Benchmark for C6H4N6O8Pb3 (C2/c)

Volume
- calculated, r2SCAN+rVV10: 11.01 Å³/atom
- measured: 11.36 Å³/atom (293 K, diffraction)